First-principles data

## trigonal Ba3Ti2SnO9 (P-3m1, No. 164)
SCAN results
calculated max. energy gap near E_F: 2.906 eV
calculated HOMO-LUMO energy gap ΔE_HL: 2.906 eV

## monoclinic Cu2ZnSiO4 (C2/m, No. 12), S_{O} (4-fold site), sublattice concentration 1/16
PBEsol0 results
calculated max. energy gap near E_F: 3.240 eV
calculated HOMO-LUMO energy gap ΔE_HL: 3.240 eV

## monoclinic GaAl3Sb4 (Pm, No. 6), v_{Ga}^{×}, calculated in a cell of 32 atoms
r²SCAN+rVV10 results
calculated max. energy gap near E_F: 0.804 eV
calculated HOMO-LUMO energy gap ΔE_HL: 0.000 eV

## monoclinic AgTl3Te2 (P21/c, No. 14)
DFT-HSE06 results
calculated max. energy gap near E_F: 1.024 eV
calculated HOMO-LUMO energy gap ΔE_HL: 1.024 eV

## monoclinic K2YBiS4 (P2/m, No. 10), Sb_{Bi}, sublattice concentration 1/4
DFT-HSE06 results
calculated max. energy gap near E_F: 2.484 eV
calculated HOMO-LUMO energy gap ΔE_HL: 2.484 eV

## triclinic Cd5Zn2Se3Te4 (P1, No. 1)
HSEsol results
calculated max. energy gap near E_F: 1.425 eV
calculated HOMO-LUMO energy gap ΔE_HL: 1.425 eV

## monoclinic Sr2InSbO6 (C2/m, No. 12), F_{O} (3-fold site), sublattice concentration 1/18
r²SCAN+D4 results
calculated max. energy gap near E_F: 2.067 eV
calculated HOMO-LUMO energy gap ΔE_HL: 0.000 eV
lab value: Sr2InSbO6 (P21/c): optical gap = 4.0 eV (roughly, leaving aside a weak absorption at lower energies, at room temperature, by diffuse reflectance, on a powder)

## monoclinic Ga2Al4AsSb5 (C2, No. 5)
AM05 results
calculated max. energy gap near E_F: 0.709 eV
calculated HOMO-LUMO energy gap ΔE_HL: 0.709 eV

## monoclinic NaLi2LaBi2 (C2/m, No. 12)
HISS results
calculated max. energy gap near E_F: 0.575 eV
calculated HOMO-LUMO energy gap ΔE_HL: 0.575 eV

## triclinic SiO2 (P1, No. 1), v_{O}^{×} (site 7 of 8), calculated in a cell of 24 atoms
DFT-HSE06 results
calculated max. energy gap near E_F: 6.298 eV
calculated HOMO-LUMO energy gap ΔE_HL: 6.298 eV
lab value: undoped SiO2 (quartz, P3121): band gap = 9.0 eV (approximate)

## rhombohedral InGa2B2P5 (R3m, No. 160)
DFT-HSE06 results
calculated max. energy gap near E_F: 0.771 eV
calculated HOMO-LUMO energy gap ΔE_HL: 0.771 eV

## SrSi2-type BaSi2, Nb_{Si}, sublattice concentration 1/16
r²SCANh results
calculated max. energy gap near E_F: 0.805 eV
calculated HOMO-LUMO energy gap ΔE_HL: 0.805 eV
net spin magnetisation per cell: 3 μ_B
largest atomic spin magnetic moment: 1.692 μ_B
lab value: undoped BaSi2 (Pnma): band gap = 1.3 eV

## orthorhombic BeZnSe2 (Pmc21, No. 26), Zn_{Be}^{×}, calculated in a cell of 32 atoms
DD-r²SCANH results
calculated max. energy gap near E_F: 3.912 eV
calculated HOMO-LUMO energy gap ΔE_HL: 3.912 eV

## cubic Ba2ScAsO6 (Fm-3m, No. 225), S_{O}, sublattice concentration 1/24
DFT-HSE06 results
calculated max. energy gap near E_F: 3.656 eV
calculated HOMO-LUMO energy gap ΔE_HL: 3.656 eV

## MoO3-II, Cd_{Mo}, sublattice concentration 1/8
DFT (LDA) results
calculated max. energy gap near E_F: 1.276 eV
calculated HOMO-LUMO energy gap ΔE_HL: 0.344 eV
lab value: undoped MoO3 (α, orthorhombic): band gap = 3.0 eV (bulk, approximate value)

## MgZn7O8 (C2), neutral O vacancy (site 4 of 4), 32-atom cell
DFT-PBEsol results
calculated max. energy gap near E_F: 1.536 eV
calculated HOMO-LUMO energy gap ΔE_HL: 1.536 eV

## scheelite-type YVO4 (I41/a), Au substituting for V, 1 in 4
GW (G0W0@r²SCAN) results
remark: doubtful
calculated max. energy gap near E_F: 1.182 eV
lab value: undoped YVO4 (I41/amd): band gap = 3.78 eV (optical absorption)

## cubic CaCu3Sn4O12 (Im-3, No. 204)
HISS results
calculated max. energy gap near E_F: 4.533 eV
calculated HOMO-LUMO energy gap ΔE_HL: 4.533 eV
largest atomic spin magnetic moment: 0.777 μ_B

## Ruddlesden-Popper K3Ni2F7, Ba_{K} (9-fold site), sublattice concentration 1/6
AM05 results
remark: not the ground state; doubtful
calculated max. energy gap near E_F: 0.698 eV

## orthorhombic Sc2S2Se (Immm, No. 71)
DFT-HSE06 results
calculated max. energy gap near E_F: 2.116 eV
calculated HOMO-LUMO energy gap ΔE_HL: 2.116 eV

## rhombohedral GeTe
Hartree-Fock results
calculated max. energy gap near E_F: 4.246 eV
calculated HOMO-LUMO energy gap ΔE_HL: 4.246 eV
lab value: band gap = 0.6 eV (distorted rock salt)

## triclinic MnCl2Br2 (P-1, No. 2), H_{i}^{×}, calculated in a cell of 30 atoms
DFT-HSE06 results
calculated max. energy gap near E_F: 0.915 eV
calculated HOMO-LUMO energy gap ΔE_HL: 0.915 eV
net spin magnetisation per cell: 19 μ_B
largest atomic spin magnetic moment: 3.914 μ_B

## monoclinic Co2Mn3O8 (C2/m, No. 12), Mn_{Co}^{×}, calculated in a cell of 26 atoms
HISS results
calculated max. energy gap near E_F: 2.737 eV
calculated HOMO-LUMO energy gap ΔE_HL: 2.737 eV
net spin magnetisation per cell: 4 μ_B
largest atomic spin magnetic moment: 4.238 μ_B

## K2SrSnCl6 (R3), Ba substituting for K (site 2 of 2), 1 in 6
rMS-RPBEl results
calculated max. energy gap near E_F: 2.269 eV
calculated HOMO-LUMO energy gap ΔE_HL: 1.550 eV